First-principles data

- InAl4GaN6 (space group Cm): GGA-PBEsol arithmetic mean of the Voigt and Reuss shear moduli 101.5 GPa, aggregate Young's modulus Y (VRH) 257.5 GPa, highest Γ-point phonon frequency of the simulation cell 795.2 cm⁻¹, mixing energy relative to InGa$_5$N$_6$ and InAl$_5$N$_6$ in the Cm structure -4.409 meV atom⁻¹
- monoclinic Hf$_2$Sn$_2$S$_3$Se$_5$ (space group Cm), 2D sheet, 1L: PBE+D3(BJ) m$_e$* 0.59 m₀
- HfC, thin film exposing the (001) face, ~12 Å thick, outermost Hf replaced by Ti: GGA-PBEsol calculated energy gap 0.00 eV
- tetragonal CoAgAl$_2$ (space group P4/mmm), neutral V$_{Ag}$ defect, 32-atom simulation cell, with respect to the elemental phases: MACE-MPA-0 (machine-learned potential) formation energy 0.60 eV
- (010)-oriented orthorhombic FeCo surface (space group Cmmm), film thickness 16.2 Å: EAM (force field) E$_{surf}$ 1.77 J/m^2
- monoclinic Y$_2$TaNbO$_8$ (space group C2), N$_{O}$ defect (site 1 of 4), 1 out of 16: r2SCAN+rVV10 cell spin magnetic moment 1 μB, largest atomic spin magnetic moment 0.582 μB
- BiSbOS$_2$, 2D sheet: HSE06+D3(BJ) calculated energy gap 2.53 eV
- TaNO (space group C2/m), (100) surface, 6.2 Å film: DFT-LDA calculated lowest direct band-gap energy E$_{dir}$ 2.310 eV; vs experimental value: bulk TaNO (C2/m): smallest direct gap = 2.59 eV (powder, optical)
- zinc-blende GaP: PBE+D3(BJ) average volume per atom 20.7 Å^3/atom; vs experimental value: volume = 20.24 Å³/atom (diffraction)
- Ni3PdSi4 (space group Pm): MACE-MPA-0 (machine-learned potential) arithmetic mean of the Voigt and Reuss shear moduli 69.70 GPa, aggregate Young's modulus Y (VRH) 182.4 GPa, Poisson's ratio (Hill) 0.308
- (100)-oriented orthorhombic Pd$_2$GeSi surface (space group Pmn2$_1$), film thickness 6.9 Å: WC (remark: doubtful: it includes the strain energy of another functional's geometry) E$_{surf}$ 1.42 J/m^2
- (010)-oriented orthorhombic TiTaSi$_4$ surface (space group Amm2), film thickness 7.1 Å: r2SCAN+SOC E$_{vac}$ − E$_F$ 4.73 eV
- (100)-oriented tetragonal ScBS$_3$ surface (space group I$\bar{4}$m2), film thickness 3.4 Å: GGA-PBE ionisation energy 5.58 eV
- (10$\bar{1}$0)-oriented trigonal TiNi$_2$Al$_3$ surface (space group P$\bar{3}$m1), film thickness 4.8 Å: PET-OMat-S (machine-learned potential) E$_{surf}$ 1.43 J/m^2
- rhombohedral Sb$_2$Se$_2$Te (space group R$\bar{3}$m), 2D sheet, 1L: SevenNet-0+D3(BJ) (machine-learned potential) cleaving energy 0.52 J/m^2
- chalcopyrite MgSiAs2 (space group I-42d), (110) surface, 8.4 Å film: GGA-PBEsol E$_{surf}$ 0.71 J/m^2
- Ti3CN2 (space group Immm): r²SCAN electronic density of states near the Fermi level (within about 0.4 eV) 0.333 states/eV per atom
- (110)-oriented cubic NiCuSi surface (space group F$\bar{4}$3m), film thickness 9.5 Å: GGA-PBE (remark: doubtful: it includes the strain energy of another functional's geometry) E$_{surf}$ 1.31 J/m^2
- TiS (space group P63/mmc), (10-10) surface, 8.5 Å film: PBE+rVV10L electronic density of states near the Fermi level (within about 0.2 eV) 1.216 states/eV per atom
- rhombohedral InGa$_2$AlO$_6$ (space group R3), neutral H$_{i}$ defect, 40-atom simulation cell, with respect to the elemental phases: PET-OMat-S+D3(BJ) (machine-learned potential) formation energy 0.97 eV
- Mn2CoNiP2 (space group P21/m), (010) surface, 6.8 Å film: revPBE magnetic moment 1.00 μ_B/atom
- monoclinic AlGa$_2$Nb$_3$N$_8$ (space group Pm): SevenNet-l3i5 (machine-learned potential) arithmetic mean of the Voigt and Reuss shear moduli 30.22 GPa, aggregate Young's modulus Y (VRH) 84.33 GPa, highest Γ-point phonon frequency of the simulation cell 863.4 cm⁻¹, mixing energy relative to Ga$_3$Nb$_3$N$_8$ and Al$_3$Nb$_3$N$_8$ in the P$\bar{6}$ structure 0.819 meV atom⁻¹, Poisson's ratio (Hill) 0.395, longitudinal sound speed in the polycrystalline material 6.249 km s⁻¹
- hexagonal WPI (space group P6$_3$mc), 2D sheet, 2-layer: PBE+D3(BJ) cleaving energy 1.42 J/m^2
- (100)-oriented monoclinic In$_2$Ga$_3$As$_5$ surface (space group C2), film thickness 18.5 Å: PBE0@PBE ionisation energy 5.41 eV